DFT results

| formula | symmetry | system | experimental value | method | result |
|---|---|---|---|---|---|
| LuTiN2 | R-3m | - | - | r2SCAN | width of the hyperbolic energy window 0.00 eV; metric chroma (C*) 4; L* 53; red–green coordinate a* 4; b* color value (+ yellow, − blue) 0.0; lowest principal plasma energy 5.33 eV |
| GaGe2Si4As | R3m | - | - | r2SCAN | lattice contribution to the thermal conductivity along a at 300 K (Boltzmann transport, r2SCAN functional) 49.78 W m-1 K-1; lattice thermal cond. κ_latt ∥ b (T = 300 K, r2SCAN, Boltzmann eq.) 49.78 W m-1 K-1; c-axis lattice thermal conductivity at 300 K from the Boltzmann transport equation with r2SCAN 30.18 W m-1 K-1; r2SCAN BTE mean free path Λ50 at 50% thermal conductivity accumulation at 300 K 287.5 nm; isotopically pure average lattice thermal conductivity at 300 K (r2SCAN, BTE) 47.54 W m-1 K-1; 4ph scattering rate Γ_4ph normalised by the total rate for heat-carrying modes at 300 K (BTE with r2SCAN force constants) 7.0 % |
| Cs4LiSn8TeI3Cl16 | P1 | - | - | HSEsol | ΔEf -1.2 eV atom⁻¹ |
| CaIn5Pb2(001) surface | P4/mmm | - | - | PBEsol | work function φ 3.8 eV |
| Tl4Cu6O5 | P31c | - | - | r2SCAN+U | mass density 8.28 g/cm³; formation energy with respect to competing phases 44 meV atom⁻¹ |
| Cs3Ag | Cmcm | (110) surface | - | r2SCAN | E_surf 0.1 J/m2 |
| Cs4HgGa12Sb6P4 | I-43m | - | - | HSE06 | magnetization M 0.0 μB per atom |
| Ti3N2 | P-3m1 | - | - | r2SCAN | volume 11 Å^3/atom |
| KMgBr3 | R-3 | - | - | HSE06 | dominant Raman peak frequency from the HSE06 hybrid functional 148 cm⁻¹; Raman scattering efficiency of the strongest peak above 50 cm⁻¹ (HSE06) 20.8 10⁻⁹ per cm and steradian; HSE06-calculated total Raman efficiency S_tot for shifts above 50 cm⁻¹ without LO lines 41.6 10⁻⁹ per cm and steradian; integrated intensity of the strongest Raman mode normalized to the total spectral area, calculated with HSE06 50 %; maximum phonon frequency ω_max at Γ (HSE06, no NAC) 262 cm⁻¹ |
| PbBi3Sb6 | R3m | - | - | r2SCAN+rVV10 | spin polarization of the current (negative for minority spin) 0.00 %; rms group velocity of electrons at the Fermi energy 6.64 10⁵ m/s; lowest intraband plasma frequency over all polarization directions 2.79 eV; ρ × λ 31.3 10⁻¹⁶ Ω m²; ρ0λ along the optimal transport axis 27.5 10⁻¹⁶ Ω m²; (ρλ)_max (worst axis) 43.3 10⁻¹⁶ Ω m² |
| La2BeO4 | P21/c | - | - | a learned potential, harmonic, on a structure that the potential relaxed and DFT didn't | frequency of the softest zone-centre optic mode with a machine-learning interatomic potential (negative when imaginary) 70 cm⁻¹; highest Γ-point phonon frequency without LO-TO splitting (machine-learning potential) 844 cm⁻¹; minimum phonon frequency over cell-doubling q-points with a machine-learned interatomic potential (negative values denote imaginary frequencies) 34 cm⁻¹; wavenumber of the largest imaginary mode from a machine-learned force field (written as negative, 0 if absent) 0 cm⁻¹; phonon ω_max (MLIP) 875 cm⁻¹; average vibrational frequency calculated with a machine-learned force field 363 cm⁻¹ |
| B-V2O5 | C2/c | - | V2O5 (Pmmn): smallest direct gap = 2.3 eV (powder, diffuse reflectance) | HSE06 | calculated lowest direct bandgap 2.81 eV |